Calculated properties

Task: estimate the PBEsol result for Nb5V2C3N4 (space group Imm2) (+2.4% biaxial strain in the (001) plane, other dimensions held).
Answer: density of states within about 0.4 eV of the Fermi energy 0.578 states/eV per atom, strain energy 25.74 meV per atom and ⟨σ∥⟩ (tension positive) 16.38 GPa

Q: What does PBE give for lithium bismuthide (Li₃Bi) (space group P6₃/mmc) (-2.4% uniaxial strain along [0001], other dimensions held)?
A: The mh* (harmonic average over directions) is 0.249 m_e, the strain energy is 2.967 meV per atom and the uniaxial stress (tension positive) is -1.719 GPa.

Task: estimate the HSE06 result for Ta₂ScLuO₈ (space group Cm).
Answer: calculated Eg^dir 5.335 eV

Experiment gives AlGaO3 (alloy, R-3c) a band gap of 6.45 eV (film, XPS energy-loss onset).
Q: What does PBEsol give for AlGaO₃ (space group R3c) (-0.75% biaxial strain in the (10-10) plane)?
A: The calculated VBM–CBM gap is 3.95 eV.

Task: estimate the PBE result for ordered Sn₀.₃₇₅Si₀.₁₂₅Ge₀.₅ (space group Cm) (+0.5% biaxial strain in the (001) plane).
Answer: atomic volume 28.0 A^3/atom

Q: What does r2SCAN give for W₃Ta (space group Pm3̄n)?
A: The density of states within about 0.2 eV of the Fermi energy is 0.664 states/eV per atom.

Q: What does r2SCAN give for AgPb (space group Pm-3m)?
A: The atomic volume is 23.8 A^3/atom.

Q: What does SCAN give for AlNbTiC (space group P6̄m2) (P-6m2 order with 33% unlike pairs)?
A: The density of states within about 0.4 eV of the Fermi energy is 0.318 states/eV per atom.

Task: estimate the MACE-MPA-0 (machine-learned potential) result for NbVO4 (space group Cmmm) (+1.5% uniaxial strain along [001]).
Answer: atomic volume 11.7 A^3/atom

Task: estimate the PBE+D3(BJ) result for AlB₃N₄ (space group Imm2).
Answer: calculated VBM–CBM gap 2.95 eV

Task: estimate the PET-OMat-S (machine-learned potential) result for Sc₄YN₅ (space group R3̄m).
Answer: enthalpy of formation -1.90 eV/atom

Task: estimate the HSE06@PBE result for a freestanding sheet of HfSSe.
Answer: calculated VBM–CBM gap 1.58 eV

Q: What does PBE+D3(BJ) give for Al5PAs2Sb2 (space group Cm) (+2.4% uniaxial strain along [001]) (remark: doubtful)?
A: The mh* (harmonic average over directions) is 0.337 m_e.

When ZrO2 (P21/c) at ambient pressure is measured, the volume is 11.73 Å³/atom (298 K, diffraction).
Task: estimate the PBEsol result for monoclinic zirconia (space group P2₁/c) (at 16 GPa).
Answer: atomic volume 10.5 A^3/atom

Q: What does GLLB-SC give for barium zinc tungstate (Ba₂ZnWO₆) (space group Fm3̄m) (+1.2% uniaxial strain along [110])?
A: The calculated VBM–CBM gap is 5.02 eV.

Task: estimate the PBEsol result for PbSnBa₂O₆ (space group P4/mmm).
Answer: atomic volume 15.0 A^3/atom